SevenNet-l3i5 (machine-learned potential) predicts that hexagonal VRh3 (No. 194) has an average volume per atom of 13.9 Å³/atom. Measurements on VRh3 (Pm-3m) find a volume of 13.55 Å³/atom (diffraction).